First-principles data

- Hf2SiGe3N8 in Cm: PET-OMAD-S (machine-learned potential) mean atomic volume 11 Å³ per atom
- CaLaAuSi3 in Amm2, -2.25% (001) biaxial strain: r2SCAN mean atomic volume 21 Å³ per atom
- ordered GaTe0.5Se0.5 in P63mc: r2SCAN+rVV10 mean atomic volume 27 Å³ per atom
- PtNi2GaAl2 in Cmmm: PBE mean atomic volume 13 Å³ per atom
- Ta2AuMg in Pmmm: WC mean atomic volume 18 Å³ per atom
- ordered Cd0.4Zn0.6O in Imm2: PBE mean atomic volume 14 Å³ per atom
- AlB7N8 in Cm, +3% (001) biaxial strain: CHGNet 0.3.0 (machine-learned potential) mean atomic volume 7 Å³ per atom
- Ti3C2Si MAX phase, +2.4% (0001) biaxial strain: LDA mean atomic volume 12 Å³ per atom [measured: unstrained Ti3C2Si (P63/mmc): volume 11.89 Å³/atom (diffraction)]
- WMo2ReS8 in P3m1, +1.5% (0001) biaxial strain: PBE+D3(BJ) mean atomic volume 18 Å³ per atom
- ordered Sn0.5Ge0.5 in I-4m2: PBE mean atomic volume 24 Å³ per atom
- PdNi3 in R-3m, NSP calculation: PBE mean atomic volume 12 Å³ per atom
- EuMnO2 in R-3m, -1% (0001) biaxial strain: MACE-MPA-0 (machine-learned potential) (remark: not the ground state) mean atomic volume 14 Å³ per atom
- ordered ZnS0.2Se0.6Te0.2 in Imm2, +3% (001) biaxial strain: LDA mean atomic volume 23 Å³ per atom
- B11 ZrAg in P4/nmm, -1% (100) biaxial strain: EAM (force field) mean atomic volume 20 Å³ per atom [measured: unstrained ZrAg (P4/nmm): volume 19.85 Å³/atom (diffraction)]
- FeF2 in P42/mnm: PBEsol (remark: not the ground state) mean atomic volume 12 Å³ per atom [measured: volume 12.16 Å³/atom (diffraction)]
- ordered Sn0.5Ge0.5S0.5Te0.5 in R3m: r2SCAN mean atomic volume 27 Å³ per atom
- CuAu-ordered Al0.5Ga0.5As in P-4m2, -3% (110) biaxial strain: GFN1-xTB (tight binding) mean atomic volume 22 Å³ per atom
- HfWTi3C5 in R3m, +1% strain applied along the [0001] axis: PBEsol mean atomic volume 10 Å³ per atom
- IF3 in Cmc21: r2SCAN+rVV10 (remark: doubtful) mean atomic volume 17 Å³ per atom
- GeAs2S2Te2 in Cm, at 2 GPa: LDA mean atomic volume 23 Å³ per atom
- GaAl5As6 in Cm: PBEsol mean atomic volume 23 Å³ per atom
- CdV2N2O10 in Fdd2: PBE+U mean atomic volume 10 Å³ per atom
- TiMoN2 in P3m1, -1.2% biaxial strain in the (0001) plane: PBE mean atomic volume 10 Å³ per atom
- Nb3Mo3PtAl in Pmm2: PET-MAD-S 1.6 (machine-learned potential) mean atomic volume 16 Å³ per atom